Simulation summary

Calculations on KAgTlAlS4 (I-4, No. 82) with PET-OMat-S (machine-learned potential) yield a bulk modulus of 39 GPa.

Calculations on IrCo6Ni5 (Cmmm, No. 65) with GGA-PBEsol yield a bulk modulus of 242 GPa.

With PET-OMAD-S+D3(BJ) (machine-learned potential), we obtain for ordered GaP0.2As0.4Sb0.4 (I-4m2, No. 119) a bulk modulus of 65 GPa.

With PET-OMat-S+D3(BJ) (machine-learned potential), we obtain for BiInSe2Te (R-3m) a bulk modulus of 36 GPa.

With MACE-MPA-0 (machine-learned potential), we obtain for Mo2RuCo5 (Amm2) a bulk modulus of 229 GPa.

With GGA-PBEsol, we obtain for SrScS2 (R-3m) (on the lattice of CaScS2) a bulk modulus of 111 GPa.

Calculations on EuHg2 (P6/mmm, No. 191) with MACE-MPA-0 (machine-learned potential) yield a bulk modulus of 36 GPa.

Calculations on BaAl2In2O7 (P6_3/m, No. 176) (at 4.5 GPa) with HSEsol yield a bulk modulus of 167 GPa.

With LDA, we obtain for ordered Ga0.5Al0.5As0.5Sb0.5 (P3m1, No. 156) a bulk modulus of 62 GPa.

With GGA-PBEsol, we obtain for TiAg (Pm-3m, No. 221) a bulk modulus of 125 GPa.

With r²SCAN, we obtain for Ti4IrRh3As4 (P-43m) a bulk modulus of 174 GPa.

Calculations on MgLi2SnS4 (I-42m) with PBEsol+D3(BJ) yield a bulk modulus of 44 GPa.

Calculations on CaY2O4 (Fd-3m) (on the lattice of CaLa2O4) with GGA-PBEsol yield a bulk modulus of 56 GPa.

Calculations on Sc4RuPd2Zn (R-3m, No. 166) with HSE yield a bulk modulus of 111 GPa.

Calculations on ordered Zn0.75Hg0.25Se (Pmm2, No. 25) with GGA-PBEsol yield a bulk modulus of 61 GPa.

Calculations on NbZn2In (P4/mmm, No. 123) (on the lattice of NbZn2Al) with GGA-PBEsol yield a bulk modulus of 199 GPa.

Calculations on HfFe4Cu (F-43m) with HSE yield a bulk modulus of 125 GPa.

With GGA-PBEsol, we obtain for BaMg4GeSi2 (P4/mmm, No. 123) a bulk modulus of 54 GPa.

Calculations on SrSnZr2O6 (R3, No. 146) with MACE-MPA-0 (machine-learned potential) yield a bulk modulus of 63 GPa.

With PET-OMAD-S (machine-learned potential), we obtain for HfPd4Sn3 (R-3m, No. 166) a bulk modulus of 102 GPa.

Calculations on Cd2HgS3 (Cc, No. 9) with Stillinger-Weber (force field) yield a bulk modulus of 63 GPa.

Calculations on ordered GaTe0.5Se0.5 (P6_3mc, No. 186) with LDA yield a bulk modulus of 31 GPa.

Calculations on α-AgGaO2 (R-3m, No. 166) with r²SCAN yield a bulk modulus of 161 GPa. In the lab, it shows a bulk modulus of 172 GPa (delafossite, powder, high-pressure X-ray diffraction).

Calculations on Y2SiCrO8 (I-4, No. 82) with MACE-MPA-0 (machine-learned potential) yield a bulk modulus of 143 GPa.

With SevenNet-l3i5 (machine-learned potential), we obtain for K6AsBi (P-6m2, No. 187) a bulk modulus of 11 GPa.

With SevenNet-0 (machine-learned potential), we obtain for Sc4SeS2 (R-3m) a bulk modulus of 58 GPa.

With PET-OMAD-S (machine-learned potential), we obtain for ordered ZrMoSi0.25Ge0.75 (Pm, No. 6) a bulk modulus of 167 GPa.

With r²SCAN, we obtain for Cs3KAg2As2 (Pm) a bulk modulus of 19 GPa.

With EAM (force field), we obtain for Co6CuNi5 (Immm, No. 71) a bulk modulus of 176 GPa.

With r²SCAN, we obtain for PbMgSeTe (Pmn2_1, No. 31) a bulk modulus of 26 GPa.

With vdW-DF2, we obtain for PAt3 (R-3, No. 148) (remark: doubtful: it relaxed to a cell whose proportions differ from the given one's by over 8%) a bulk modulus of 8 GPa.

With SevenNet-0 (machine-learned potential), we obtain for Mg5MnPt6 (Immm, No. 71) (remark: not the ground state) a bulk modulus of 140 GPa.